Calculated properties

## SSeSi (space group No. 156)
hybrid DFT (HSE06) results
theoretical band gap: 1.36 eV

## MnS2 (space group No. 166)
rev-vdW-DF2 results
volume: 17.7 Å³ per atom
measured: MnS2 (Pa-3): volume = 18.76 Å³/atom (diffraction)